Computed values

PET-OMat-S (machine-learned potential) gives Na2HfWO6 [C2] a volume per atom of 14.2 Å³/atom. PBEsol gives SiGeO₄ [Cmmm] (ε_biax = -1.5% in the (001) plane) a volume per atom of 8.4 Å³/atom. r2SCAN predicts that Ta₂Si [I4/mcm] has a volume per atom of 16.0 Å³/atom. r2SCAN gives WFe2Al [Fm-3m] (remark: not the ground state) a volume per atom of 12.2 Å³/atom. PET-OMat-S (machine-learned potential) gives Ga₃PAsSb [P3m1] a volume per atom of 24.8 Å³/atom. PBE+D3(BJ) gives WC-type MoN [P6̄m2] a volume per atom of 9.9 Å³/atom. As measured, MoN (P63mc) has a volume of 10.01 Å³/atom (diffraction). PBE gives Fe [Im-3m] a volume per atom of 11.5 Å³/atom. Experiment gives Fe (Im-3m) a volume of 11.76 Å³/atom (298 K, diffraction). LDA predicts that HfZrC₂ [R3̄m] has a volume per atom of 12.2 Å³/atom.